{"compound": "monoclinic BaCa7Ge16O40", "space_group": "Cm, #8", "method": "r²SCANh", "net magnetic moment [μB/atom]": 0.0}
{"compound": "Ba3Pd4Bi4", "space_group": "Immm", "method": "r²SCAN+rVV10", "calculated band gap [eV]": 0.0}
{"compound": "tetragonal SrYPd2", "space_group": "P4/mmm, #123", "method": "r²SCAN+rVV10", "volume [Å³/atom]": 23}
{"compound": "cubic Hf3NbO(111) slab", "space_group": "Pm-3m, #221", "method": "r²SCAN+rVV10", "surface energy [J/m2]": 2.3}
{"compound": "monoclinic Sr2Ti3O8", "space_group": "C2/m, #12", "method": "DFT (r2SCAN)", "formation energy [eV/atom]": -3.4}
{"compound": "SrNiTeO6", "space_group": "P312", "method": "hybrid DFT (HSE06)", "calculated least direct gap [eV]": 3.26, "calculated band gap with spin-orbit coupling [eV]": 3.20}
{"compound": "hexagonal TlMo3Se3", "space_group": "P6_3/m, #176", "experimental value": "band gap 0 eV (a metal, no gap)", "method": "hybrid DFT (HSE06)", "calculated band gap [eV]": 0.0}
{"compound": "tetragonal NaYS4", "space_group": "P4/nbm, #125", "method": "r²SCAN+rVV10", "formation energy [eV/atom]": -1.4}
{"compound": "tetragonal magnesium indium telluride (MgIn2Te4)", "space_group": "I-4, #82", "method": "DFT (r2SCAN)", "bulk modulus [GPa]": 25}
{"compound": "monoclinic Zr3CuGa3", "space_group": "C2/m, #12", "method": "DFT (r2SCAN)", "remark": "the magnetic order is undecided", "net magnetic moment [μB/atom]": 0.1}
{"compound": "orthorhombic AuGa", "space_group": "Pnma, #62", "method": "DFT-PBEsol", "density [g/cm³]": 12.74, "energy above competing phases [meV/atom]": -31, "states at Fermi level [per eV per atom]": 0.25}
{"compound": "Ca2InN", "space_group": "Cmcm", "system": "neutral In vacancy", "method": "DFT-PBEsol", "change of the net moment by a vacancy [μB]": 0.00}